Computed values

Calculations on zircon-type YVO4 (+1% uniaxial strain parallel to [001]) with r²SCAN yield a volume per atom of 13.4 Å³ per atom. As measured, unstrained YVO4 (I41/amd) has a volume of 13.28 Å³/atom (diffraction).
Calculations on InAl2AsBi2 in P3m1 with optB86b-vdW yield a volume per atom of 31.2 Å³ per atom.
With vdW-DF3-opt1, we obtain for K2CdSnBr6 in R3, No. 146 a volume per atom of 33.1 Å³ per atom.
Calculations on ordered In0.2Al0.8P in R3m, No. 160 (pressurized to 1.5 GPa) with PET-OMAD-S (machine-learned potential) yield a volume per atom of 21.0 Å³ per atom.
With GGA-PBEsol, we obtain for tetragonal BaTiO3 (-2.4% isotropic strain within the (110) plane) a volume per atom of 12.2 Å³ per atom. Experimentally, unstrained BaTiO3 (P4mm) has a volume of 12.81 Å³/atom (298 K, diffraction).
With PET-OMat-S (machine-learned potential), we obtain for SnSi4C in Imm2, No. 44 a volume per atom of 18.8 Å³ per atom.
Calculations on AgMg2AlTe4 in I-42m, No. 121 (pressurized to 1.5 GPa) with HSEsol yield a volume per atom of 30.4 Å³ per atom.
With LDA, we obtain for ordered CaGa1.5Al0.5 in Cm, No. 8 a volume per atom of 20.0 Å³ per atom.
Calculations on Cu3AsSe3S in R3m (at 4 GPa) with PET-MAD-S 1.6 (machine-learned potential) yield a volume per atom of 19.6 Å³ per atom.
With rVV10, we obtain for ZnPI in Cmcm a volume per atom of 27.6 Å³ per atom.
Calculations on Co2HfSi2 in I4/mmm (+1.5% biaxial strain in the (100) plane) with r²SCAN+SOC yield a volume per atom of 13.3 Å³ per atom.
Calculations on NiSi in C2/m, No. 12 with CHGNet 0.3.0 (machine-learned potential) yield a volume per atom of 12.8 Å³ per atom. In the lab, NiSi (Pnma) shows a volume of 12.15 Å³/atom (diffraction).
With HSE, we obtain for In5N2PSbAs in Cm a volume per atom of 22.8 Å³ per atom.
Calculations on CoNiCuSn2 in P3m1, No. 156 with PET-OMat-S (machine-learned potential) yield a volume per atom of 16.1 Å³ per atom.
Calculations on Ta8CoSi3 in P422, No. 89 with MACE-MPA-0 (machine-learned potential) yield a volume per atom of 16.0 Å³ per atom.
Calculations on Rh3CuTi4 in P4/mmm, No. 123 with r²SCAN yield a volume per atom of 14.6 Å³ per atom.
With mBEEF, we obtain for TaTiRh4Al6 in I4/mmm, No. 139 a volume per atom of 14.0 Å³ per atom.
With PET-OMat-S (machine-learned potential), we obtain for Sc4Al3 in P6/mmm, No. 191 a volume per atom of 20.5 Å³ per atom.
Calculations on CaS2 in Cmcm, No. 63 with HISS yield a volume per atom of 24.6 Å³ per atom.
With GGA-PBEsol, we obtain for Ni5Au in P4/mmm a volume per atom of 11.6 Å³ per atom.
Calculations on Mg3Y2O6 in R3m, No. 160 with r²SCAN yield a volume per atom of 13.7 Å³ per atom.
With BEEF-vdW, we obtain for ordered Hf1.5Ti0.5CN in Pmm2, No. 25 a volume per atom of 11.7 Å³ per atom.
Calculations on ordered CaZn0.75Hg0.25As in P1, No. 1 with GGA-PBEsol yield a volume per atom of 22.8 Å³ per atom.
Calculations on TiNb2Mn in Immm, No. 71 with GGA-PBEsol yield a volume per atom of 15.3 Å³ per atom.